Computed values

orthorhombic Ag2 Al1 Ga1 Mg12 (space group Cmmm) was studied in PET-OMat-S (machine-learned potential), where its average volume per atom equals 21 Å³ per atom. cubic Cr3 Pt12 V1 (space group Im$\bar{3}$m) was studied in DFT (r2SCAN), where its average volume per atom equals 15 Å³ per atom. tetragonal B1 Mg2 Pd2 Pt4 (space group I4/mmm) was studied in DFT (PBEsol), where its average volume per atom equals 14 Å³ per atom. Within PET-OMat-S (machine-learned potential), tetragonal Hf1 N1 Nb2 (space group P4/nmm) is found to have an average volume per atom of 15 Å³ per atom. Rh2S3 (space group Pbcn) was studied in MACE-MPA-0 (machine-learned potential), where its average volume per atom equals 16 Å³ per atom. Experiment gives it a volume of 15.54 Å³/atom (diffraction). Within PET-OMat-S (machine-learned potential), monoclinic H4 O1 V2 (space group C2/m) is found to have an average volume per atom of 8 Å³ per atom. monoclinic Cu4 Mg1 P2 (space group C2/m) was studied in PET-OMAD-S (machine-learned potential), where its average volume per atom equals 13 Å³ per atom. triclinic Ga1 S2 Se4 Y3 (space group P1) was studied in DFT (PBEsol), where its average volume per atom equals 24 Å³ per atom. monoclinic ordered WS$_{1.5}$Se$_{0.5}$ (space group P2/m) was studied in MACE-MPA-0+D3(BJ) (machine-learned potential), where its average volume per atom equals 18 Å³ per atom. double perovskite La$_2$FeCoO$_6$ (space group R$\bar{3}$) was studied in DFT (PBEsol), where its average volume per atom equals 11 Å³ per atom. trigonal Co2 Fe1 Mn1 Ni8 (space group P$\bar{3}$1m) was studied in DFT (PBEsol), where its average volume per atom equals 11 Å³ per atom. La6SbBi3As2 (space group C2) was studied in DFT (PBEsol), where its average volume per atom equals 33 Å³ per atom. Within DFT (r2SCAN), monoclinic Cd1 Pb1 Se3 Sn1 (space group C2) is found to have an average volume per atom of 27 Å³ per atom. Within hybrid DFT (HSE06), rhombohedral Cs1 La1 Se1 Te1 (space group R3m) is found to have an average volume per atom of 40 Å³ per atom. Within DFT (PBEsol), monoclinic Ag1 Ga1 Te2 (space group P2$_1$/c) is found to have an average volume per atom of 29 Å³ per atom. Measurements on Ag1 Ga1 Te2 (I-42d) find a volume of 29.51 Å³/atom (diffraction). trigonal Ag1 Co1 Sb2 (space group P$\bar{3}$m1) was studied in DFT (r2SCAN), where its average volume per atom equals 20 Å³ per atom. cubic Ag1 Co4 Mn1 Se8 (space group F$\bar{4}$3m) was studied in DFT (r2SCAN), where its average volume per atom equals 19 Å³ per atom. Within DFT (PBEsol), CaLa2AgAu5 (space group Amm2) is found to have an average volume per atom of 23 Å³ per atom. Within DFT (PBEsol), tetragonal Mn1 Ru3 V2 (space group P4/mmm) (remark: not the ground state) is found to have an average volume per atom of 13 Å³ per atom. cubic K1 Na1 Rb1 Sb1 (space group F$\bar{4}$3m) was studied in WC, where its average volume per atom equals 34 Å³ per atom. tetragonal Ni4 Pd4 Pt1 (space group I4/mmm) was studied in HISS, where its average volume per atom equals 14 Å³ per atom. Within DFT (PBEsol), Ag7PdAl (space group Imm2) is found to have an average volume per atom of 16 Å³ per atom. NiCu3Al3 (space group R3m) was studied in DFT (r2SCAN), where its average volume per atom equals 13 Å³ per atom. Within PET-MAD-S 1.6 (machine-learned potential), orthorhombic Al1 In2 Sb3 (space group Pmmn) is found to have an average volume per atom of 27 Å³ per atom.